At the AMSET without the carriers' screening of phonons (r2SCAN's bands fitted to HSE06's, with spin-orbit coupling) level, BaCu2GeTe4 in P3121 (temperature: 600, bands: hse06, carriers: electrons, doping: 19) shows an n-type carrier mobility at 600 K computed with AMSET of 33 cm²/Vs, an AMSET-calculated n-type mobility at 600 K along the axis with the second-highest mobility of 38 cm²/Vs, a relative contribution of polar optical phonons to electron scattering in the pure crystal at 600 K of 97 %, a polar optical phonon scattering rate of electrons in the pure crystal at 600 K of 67.2 per ps, a μn from AMSET at 600 K and 10¹⁹ electrons/cm³ of 28 cm²/Vs and an electron conductivity σn at 600 K (10¹⁹ electrons/cm³, AMSET) of 44 S/cm.
According to r2SCAN+rVV10, CsHgSb in I4/mmm has a mean atomic volume of 55.4 Å³/atom.
At the r2SCAN+U level, BaNiO3 in P63cm shows a net magnetization of 0.00 μB/atom.
At the DFT (r2SCAN) level, HfZr3N4 in P-3m1 shows an incompressibility of 260 GPa.
At the DFT (r2SCAN) level, Ca3AlN in Pm-3m shows a mean atomic volume of 23.4 Å³/atom.
At the DFT (r2SCAN) level, the (111) surface of Cs3As4OCl6F7 in P1 shows a surface energy γ of 0.07 J m⁻².
At the DFT (r2SCAN) level, Na2BiSbS4 in P21/m shows a net magnetization of 0.00 μB/atom.
According to DFT (r2SCAN), Cs5Ta2Nb3O10F10 in Cm has a net magnetization of 0.00 μB/atom.
According to hybrid DFT (HSE06), MgBe5N4 in P63mc has a heat of formation of -1.08 eV per atom.
According to DFT (r2SCAN), ScHfN2 in I41/amd has an electrical resistivity at 300 K of 11.2 micro-ohm cm.
According to r2SCAN+rVV10, spinel CdIn2Se4 in Fd-3m has an incompressibility of 63 GPa.
Experiment gives SrSnO3 (Pnma) a volume of 13.07 Å³/atom (diffraction). According to hybrid DFT (HSE06), SrSnO3 in Cmcm has a mean atomic volume of 13.2 Å³/atom.
Experiment gives SrRuO3 (Pnma) a volume of 12.08 Å³/atom (diffraction). At the DFT (r2SCAN) level, SrRuO3 in Cmcm shows a mean atomic volume of 12.2 Å³/atom.
According to DFT (r2SCAN), Mg2Ni20GeB6 in Fm-3m has a mean atomic volume of 9.8 Å³/atom.
Experiment gives Se (P3121) a cohesive energy of 227.2 kJ/mol (sublimation enthalpy to atoms). Experiment gives Se (α, blue, hexagonal, P3121) a density of 4.79 g/cm³ (293 K). At the r2SCAN+rVV10 level, Se in P2/c shows a mass per unit volume of 4.67 g/cc and an atomization energy per atom of 2.68 eV per atom.
According to r2SCAN+rVV10, Cs2NaNiPd2RhTe6 in C2/m has an incompressibility of 34 GPa.
At the r2SCAN, from the optical spectrum level, Ni2Ir2Pt in I4/mmm shows an intraband plasma frequency of 5.50 eV.
According to strained cells' stresses (r2SCAN), BaAgCuSiTe4 in I-4 (temperature: 600, bands: hse06, carriers: holes, doping: 19) has a longitudinal modulus M passed to AMSET of 52 GPa.
According to r2SCAN's bands fitted to HSE06's (with spin-orbit coupling), MgGe3Te4 in R3m (temperature: 600, bands: hse06, carriers: holes, doping: 19) has an electronic band gap used (HSE06 hybrid functional, spin-orbit effects included) of 0.64 eV.
According to DFT (r2SCAN), In3S4 in C2/m has a heat of formation of -0.71 eV per atom.
At the r2SCAN+rVV10 level, CdP2 in I4122 shows a net magnetization of 0.00 μB/atom.
According to r2SCAN+U, with HSE06's ε∞, trirutile FeTa2O6 has an ω_max(Γ) with LO–TO splitting of 890 cm-1 and a static birefringence of 0.31.
At the r2SCAN+rVV10 level, Zn2SbAs in P212121 shows a mass per unit volume of 6.31 g/cc, an energy relative to the most stable decomposition products of 43 meV per atom and an atomization energy per atom of 2.41 eV per atom.
At the hybrid DFT (HSE06) level, RbB2PO6 in Pna21 shows a theoretical band-gap energy of 7.23 eV.
At the r2SCAN+rVV10 level, a (311)-oriented surface of cubic GeTe shows a surface energy γ of 0.41 J m⁻².
According to Eliashberg theory (on r2SCAN's linear response, with PBEsol's spin-orbit correction), YHfN2 in R-3m (spin-orbit: if heavy) has a ξ_clean (r²SCAN, incl. spin-orbit coupling correction, if any) of 719 nm and a λep⟨(ħω)²⟩ in r²SCAN, including any correction for spin–orbit coupling of 864 meV².
Measurements on Na2O (Fm-3m) find a volume of 14.25 Å³/atom (diffraction). At the DFT (r2SCAN) level, antifluorite Na2O shows a mean atomic volume of 13.8 Å³/atom.
According to DFT (r2SCAN), Zr4Mo3Tc5 in P-6m2 (spin-orbit: if heavy) has a ρph(300 K) along the best-conducting direction (r2SCAN, SOC-corrected where applicable) of 195.74 micro-ohm cm, a resistivity along the most resistive direction divided by that along the least resistive (r²SCAN, any spin-orbit correction included) of 1.08, an electrical resistivity due to phonon scattering at 77 K in the Ziman approximation, using r2SCAN with any correction for spin-orbit interaction of 36.03 micro-ohm cm, a phonon-limited TCR at 300 K (r2SCAN, including any SOC correction) of 0.355 % per K, a τ_Drude (300 K, r2SCAN, SOC-corrected where applicable) of 2.7 fs and a plasma frequency (r2SCAN, with any SOC correction) of 2.96 eV.
According to DFT (r2SCAN), a (110)-oriented surface of CsRb2Hf3Ge3TaO16 in Cmc21 has a surface energy γ of 0.65 J m⁻².
According to DFT (r2SCAN), Ca3Mg6Ge2Si3 in P63/m has a heat of formation of -0.42 eV per atom.
At the DFT (r2SCAN) level, Gd2CuTiO6 in P21/m shows an incompressibility of 172 GPa.
At the r2SCAN+rVV10 level, a (01-12)-oriented surface of NaCuF2 in R-3m shows an ionization potential (IP) of 4.67 eV.